Calculated properties

Calculations on TaPt2Se4Te2 (space group C2/m) with rev-vdW-DF2 yield a density of states within about 0.2 eV of the Fermi energy of 0.733 states/eV per atom.

With PBEsol, we obtain for TiNbCu (space group P4/nmm, tetragonal) a formation enthalpy of -0.09 eV atom⁻¹.

Calculations on Y2Sc2CSn2 (space group I4/mmm, tetragonal) with PBEsol yield a bulk elastic modulus of 82 GPa.

Calculations on Cs2Cd2SPo2 (space group C2/m, monoclinic) (+3% uniaxial deformation along [001]) with HSE06 (remark: without LO-TO splitting) yield a highest optical phonon frequency at Γ of 308 cm-1.

With LDA+U+SOC, we obtain for Sc2TiInO (space group P4/mmm) (on the lattice of Sc2TiAlO) a magnetic moment per atom of 0.18 μB/atom.

With PET-OMat-S (machine-learned potential), we obtain for ordered Cd0.4Hg0.4Zn0.2Te (space group R3m, rhombohedral) a single-crystal elastic constant C44 of 13.13 GPa, an isotropic Poisson ratio (VRH) of 0.311, a v_L (polycrystal) of 2.937 km/s, a v_t (polycrystal) of 1.537 km/s and a θ_D from elastic constants of 156.2 K.

Calculations on Hf2SSe2Te (space group P3m1) with rVV10 yield a density of states within about 0.2 eV of the Fermi energy of 0.232 states/eV per atom, an arithmetic mean of the Voigt and Reuss shear moduli of 21.34 GPa, a Young's modulus E in the Hill approximation of 53.01 GPa, a single-crystal elastic constant C11 of 101.3 GPa, a single-crystal elastic constant C12 of 21.23 GPa and a single-crystal elastic constant C13 of 12.40 GPa.

With r2SCAN+rVV10, we obtain for Ge5Pb3C6 (space group Cm, monoclinic) a density of states within about 0.4 eV of the Fermi energy of 0.230 states/eV per atom.

With PBEsol, we obtain for Na7NbO6 (space group R3, rhombohedral) (remark: without LO-TO splitting) a highest optical phonon frequency at Γ of 643 cm-1.

With PBEsol, we obtain for SiC (space group P42/mnm) (-3% uniaxial strain along [100], other dimensions held) a total energy per atom referenced to zero strain of 10.90 meV atom⁻¹ and an axial stress under uniaxial loading (tensile positive) of -10.63 GPa.

Calculations on Rb2PbCl6 (space group Fm-3m, cubic) with PBEsol yield a formation enthalpy of -1.36 eV atom⁻¹. In experiments on it, the formation enthalpy is -1293 kJ/mol (single crystal, 298 K).

With PBEsol, we obtain for ordered In0.25Al0.75P0.5Sb0.5 (space group Cm, monoclinic) an average volume per atom of 25.6 Å^3/atom.

With PBEsol, we obtain for ordered RbSbS0.5Te0.5Se (space group P1, triclinic) a bulk elastic modulus of 13 GPa.

Calculations on Ca2RhPt3 (space group R-3m, rhombohedral) with PBEsol yield a single-crystal elastic constant C33 of 261.4 GPa, a single-crystal elastic constant C44 of 63.85 GPa, an isotropic Poisson ratio (VRH) of 0.293, a v_L (polycrystal) of 4.585 km/s, a v_t (polycrystal) of 2.482 km/s and a θ_D from elastic constants of 314.7 K.

Calculations on AlB2P3 (space group P3m1, trigonal) (under an applied pressure of 12 GPa) with LDA yield a lowest optical phonon frequency at Γ (imaginary shown as negative) of 88.99 cm-1.

Calculations on InGa2B2Bi5 (space group R3m, rhombohedral) (lattice fixed to that of InGa2B2Sb5) with r2SCAN yield an average nearest-neighbor distance of 2.470 angstrom and an average distance from the Bi site to the atoms in its nearest-neighbour shell of 2.497 angstrom.

Calculations on Pt2P3N (space group P2_1, monoclinic) (uniaxial strain ∥ [010]: -4.5%, transverse dimensions constant) with PBEsol yield a calculated band gap of 0.33 eV.

With r2SCAN, we obtain for Y2HfO5 (space group C2/c, monoclinic) an average nearest-neighbor distance at the 6-coordinate Y site of 2.304 angstrom.

Calculations on SnSi2 (space group I4_1/amd, tetragonal) (-1.5% equibiaxial strain in (001)) with r2SCAN yield a lowest optical phonon frequency at Γ (imaginary shown as negative) of 71.56 cm-1, an average κ_L at 300 K of 47.26 W/m·K, a κ_lat ⊥ c at 300 K of 53.53 W/m·K, a c-axis lattice thermal conductivity at 300 K of 34.71 W/m·K and a κ_l,avg (300 K, no isotope scattering) of 54.66 W/m·K.

Calculations on Ca3Ga2O6 (space group I4/mmm) with MS-PBEl yield an average volume per atom of 12.7 Å^3/atom.

Calculations on SnGe2 (space group P-3m1, trigonal) (+1% equibiaxial strain in (0001)) with HSE06 yield a density of states within about 0.2 eV of the Fermi energy of 0.038 states/eV per atom, a total energy per atom referenced to zero strain of 2.195 meV atom⁻¹ and an average of the two in-plane principal stresses (tension taken as positive) of 1.296 GPa.

With r2SCAN, we obtain for KZnHgAlS4 (space group C2, monoclinic) a formation enthalpy of -0.99 eV atom⁻¹.

Calculations on 1T-PtS2 (space group P-3m1, trigonal) with LDA (remark: doubtful: it relaxed to a cell whose proportions differ from the given one's by over 8%) yield an average volume per atom of 16.7 Å^3/atom. Measurements on it find a volume of 18.26 Å³/atom (diffraction).

With r2SCAN, we obtain for Zr6PtIn (space group Pm-3, cubic) a density of states within about 0.2 eV of the Fermi energy of 1.081 states/eV per atom.

With PBEsol, we obtain for GeO (space group P2_13, cubic) an average volume per atom of 14.1 Å^3/atom.

Calculations on La2Pt3Si (space group Pmm2, orthorhombic) with r2SCAN yield a θ_D from elastic constants of 180.0 K.

Calculations on Cs2Mg2PBi (space group P4mm, tetragonal) with PET-MAD-S 1.6 (machine-learned potential) yield a lowest optical phonon frequency at Γ (imaginary shown as negative) of 51.69 cm-1, an average κ_L at 300 K of 1.813 W/m·K, a κ_lat ⊥ c at 300 K of 2.386 W/m·K, a c-axis lattice thermal conductivity at 300 K of 0.666 W/m·K and a κ_l,avg (300 K, no isotope scattering) of 1.825 W/m·K.

With PBEsol, we obtain for Ca2Y2AgAuTe6 (space group Amm2) (-2% biaxial strain in the (001) plane) a calculated band gap of 0.35 eV.

With PBEsol, we obtain for Mn3HgTe4 (space group Pm, monoclinic) (remark: not the ground state) a density of states within about 0.2 eV of the Fermi energy of 0.304 states/eV per atom, a spin polarisation in the vicinity of the Fermi level of -40.64 % and a maximum site-projected spin moment of 4.406 μ_B.

With r2SCAN+D3(BJ), we obtain for VOBr (space group Pmmn, orthorhombic) a magnetic moment per atom of 0.67 μB/atom.

Calculations on Li3As (space group P63/mmc) with PBEsol yield a formation enthalpy of -0.71 eV atom⁻¹. Experimentally, Li3As (P63/mmc) has a formation enthalpy of -340 kJ/mol, or -0.881 eV/atom.

Calculations on ordered Ga0.25Al0.75As0.75Sb0.25 (space group P3m1, trigonal) (-1.2% equibiaxial strain in (0001)) with PBEsol yield an average volume per atom of 23.9 Å^3/atom.